At the hybrid DFT (HSE06) level, AuCu₃O₂ (R-3m, rhombohedral) shows a calculated E_g^dir of 1.672 eV.
At the GW (G0W0@PBE) level, Ca₂ZrSnO₆ (P4/mmm, tetragonal) shows a calculated E_g^dir of 4.474 eV.
According to MS2, Al5C3N (P63/mmc) (+2% uniaxial strain along [0001], other dimensions held) has a calculated E_g^dir of 2.395 eV.
At the HSE06@PBE level, Ga3Al3Sb4As2 (Pmm2) shows a calculated E_g^dir of 0.941 eV.
At the HSEsol level, a sheet of In₂GaBi₃S₉ shows a calculated E_g^dir of 2.357 eV.
At the HSE06@PBE level, HfZrO4 (P21/c) shows a calculated E_g^dir of 5.589 eV.
According to hybrid DFT (HSE06), wurtzite CdSe has a calculated E_g^dir of 1.657 eV. As measured, CdSe (P63mc) has a band gap of 1.74 eV (α, 298 K).
According to rev-vdW-DF2, MoSeTe (P-6m2, hexagonal) (-3% (0001) biaxial strain, out-of-plane dimension fixed) has a calculated E_g^dir of 0.822 eV.
At the HSEsol level, BiSb3Se3Te3 (R3m) (-2.25% biaxial strain in the (001) plane, other dimensions held) shows a calculated E_g^dir of 0.182 eV.
According to HSE06@PBE, Zn₄S₃Se (P3m1, trigonal) has a calculated E_g^dir of 2.774 eV.
At the hybrid DFT (HSE06) level, In₄P₂AsSb (P-4m2, tetragonal) (+0.75% biaxial strain parallel to (001)) shows a calculated E_g^dir of 0.416 eV.
According to PBE0@PBE, PbSnCl₄ (R-3m, rhombohedral) (-3.6% (11-20) biaxial strain, out-of-plane dimension fixed) has a calculated E_g^dir of 4.726 eV.
According to GLLB-SC, SiO₂ (P6₂22, hexagonal) has a calculated E_g^dir of 9.741 eV. As measured, SiO2 (P42/mnm) has an optical gap of 8.75 eV (single crystal, 290 K, optical absorption threshold).
At the HSEsol level, cubic BaTiO3 (Pm-3m) shows a calculated E_g^dir of 3.252 eV. As measured, it has a band gap of 3.41 eV (thermal gap from high-temperature equilibrium conductivity (above 600 C), conductivity minimum vs PO2).
According to DFT (r2SCAN), marcasite-type RuAs₂ has a calculated E_g^dir of 0.938 eV.
At the revPBE+D3(BJ) level, Sn2GeSiO8 (P2/m) (+1.5% biaxial strain in the (001) plane) shows a calculated E_g^dir of 0.951 eV.